{"compound": "cesium hafnium lead chloride (Cs4HfPbCl12)", "space_group": "#166", "method": "HSE06@PBE", "calculated energy gap [eV]": 2.87}
{"compound": "GeSb2Te4", "space_group": "#166", "system": "+1.2% biaxial strain in the (0001) plane", "method": "r²SCAN", "remark": "doubtful", "average DOS within approximately ±0.2 eV of the Fermi level [states/eV per atom]": 0.343}
{"compound": "lead tin niobium oxide (Pb3SnNb2O9)", "space_group": "#123", "method": "PBEsol", "average DOS within approximately ±0.4 eV of the Fermi level [states/eV per atom]": 0.296}
{"compound": "Ge3Si", "space_group": "#160", "system": "+2.4% biaxial strain in the (11-20) plane", "method": "r²SCAN", "calculated energy gap [eV]": 0.21}
{"compound": "BiAgPCl", "space_group": "#31", "system": "-1.5% uniaxial strain along [100]", "method": "PBE+D3(BJ)", "cell volume per atom [Å3/atom]": 23.1}
{"compound": "strontium tin niobium oxide (Sr2SnNbO6)", "space_group": "#123", "method": "r²SCAN", "average DOS within approximately ±0.2 eV of the Fermi level [states/eV per atom]": 0.351}
{"compound": "CuAs2O4", "space_group": "#135", "experiment": "net moment = 0.15 μB/atom (at 1.85 K, by SQUID magnetometry, on randomly oriented crystals)", "method": "r²SCAN", "net magnetic moment μ [μ_B/atom]": 0.14}
{"compound": "Ti4Si3Ge", "space_group": "#69", "system": "+2.4% uniaxial strain along [001]", "method": "r²SCAN", "cell volume per atom [Å3/atom]": 15.0}
{"compound": "zirconium sulfide (ZrS2)", "system": "two-dimensional crystal, -0.75% biaxial strain in its plane", "method": "HSEsol", "valence band maximum below the vacuum level [eV]": 7.02}
{"compound": "NbSiC2", "space_group": "#160", "method": "PBE", "average DOS within approximately ±0.4 eV of the Fermi level [states/eV per atom]": 0.414}
{"compound": "Ti2SeS", "space_group": "#25", "system": "+2.4% biaxial strain in the (010) plane", "method": "GFN1-xTB (tight binding)", "cell volume per atom [Å3/atom]": 17.6}
{"compound": "zinc oxide (ZnO)", "space_group": "#186", "experiment": "ZnO (wurtzite, P63mc): band gap = 3.4 eV (300 K)", "method": "RPBE", "calculated direct band gap [eV]": 0.812}
{"compound": "zinc-blende CuBr", "system": "+2% biaxial strain in the (111) plane, other dimensions held", "experiment": "unstrained CuBr (F-43m): hole mass = 1.4 m_e (from emission band temperature shift, exciton-electron collision emission)", "method": "r²SCAN", "directionally averaged hole effective mass (harmonic mean) [m_0]": 0.664, "strain-induced change in total energy [meV atom⁻¹]": 5.578, "average in-plane normal stress (+ tensile, − compressive) [GPa]": 2.045}
{"compound": "Y2CsCAs", "space_group": "#99", "method": "PBEsol", "unit cell dimension a [Å]": 4.753, "unit-cell parameter c [Å]": 7.438, "volumetric mass density [g/cc]": 3.929, "average nearest-neighbor distance [Å]": 2.708}
{"compound": "Si2CGe", "space_group": "#115", "system": "+2% uniaxial strain along [110], other dimensions held", "method": "PBE", "strain-induced change in total energy [meV atom⁻¹]": 3.895, "uniaxial stress (tension positive) [GPa]": 4.113}
{"compound": "ZrSSe", "system": "sheet, +2% biaxial strain in its plane", "method": "optB86b-vdW", "remark": "doubtful", "valence band maximum below the vacuum level [eV]": 6.14}